Computed values

| Compound | Symmetry | System | Functional | Remark | Result | lab value |
|---|---|---|---|---|---|---|
| PtNb₂S₄Se₂ | C2/m | biaxially strained by +2.4% in the (010) plane | HISS | - | density of states within about 0.2 eV of the Fermi level 0.122 states/eV per atom | - |
| Cd3Zn5S4Se4 | P3m1 | - | MACE-MPA-0 (machine-learned potential) | - | volume 24.2 Å³ per atom | - |
| NbPt₄S₆Se₄ | P3m1 | +0.8% axial strain in the [11-20] direction | HSE06 | - | computed band gap 0.00 eV | - |
| Ba4BiO6 | R-3c | - | MS-PBEl | doubtful: it includes the strain energy of another functional's geometry | energy of formation -2.16 eV per atom | - |
| TaVPt₈ | Cmmm | - | optB88-vdW | - | computed band gap 0.00 eV | - |
| BaAg2GeSi | I4mm | - | PBEsol | - | volume 21.6 Å³ per atom | - |
| Sc₃VO₆ | R3 | - | SCAN | - | density of states within about 0.2 eV of the Fermi level 0.649 states/eV per atom; spin polarisation near the Fermi level 100 %; largest spin moment on one atom 1.809 μB | - |
| ScC₂ | C2/m | - | HSE06 | - | volume 11.1 Å³ per atom | - |
| Na₂BeGeAs₂ | P3m1 | - | r2SCAN0 | - | computed band gap 2.51 eV | - |
| Hf₂AuAg | Pmma | - | r2SCAN | - | volume 19.2 Å³ per atom | - |
| CaK₂Se₂ | P-3m1 | biaxially strained by +1.6% in the (10-10) plane | r2SCAN | doubtful | hole mass (harmonic mean over directions) 2.562 m_e | - |
| defect pyrochlore PbSnO₃ | - | external pressure of 4 GPa | r2SCAN | - | computed band gap 0.00 eV | PbSnO3 (Fd-3m) at ambient pressure: band gap = 2.8 eV (powder, UV-vis diffuse reflectance) |
| Ni₂AuAgIn₂ | Amm2 | - | BEEF-vdW | doubtful: it includes the strain energy of another functional's geometry | energy of formation -0.04 eV per atom | - |
| C₁₂H₁₆Cl₂AuN₄O₂ | P-1 | external pressure of 2 GPa | rVV10 | - | computed band gap 0.00 eV | - |
| Sc₆TeS₄ | C2/m | - | BEEF-vdW | doubtful: it includes the strain energy of another functional's geometry | energy of formation -1.54 eV per atom | - |
| HgGeH6 | Fm-3m | - | SevenNet-l3i5 (machine-learned potential) | - | lowest optical phonon at the zone centre (negative if imaginary) -88.33 cm⁻¹ | - |